Computed values

Nb6Co9Sb8 [F-43m], double counting: fixed, bands: pbesol, kelvin: 600 by PBEsol+DMFT at 600 K with a fixed double counting → DMFT magnetic-ion character of the band-edge states (lesser of the two edge values, 0 if there is no gap or a broad band defines it) 0.00 %
CoAs [Pnma] by r²SCAN+rVV10 → mean atomic volume 13 Å³/atom [experiment: volume = 13.52 Å³/atom (diffraction)]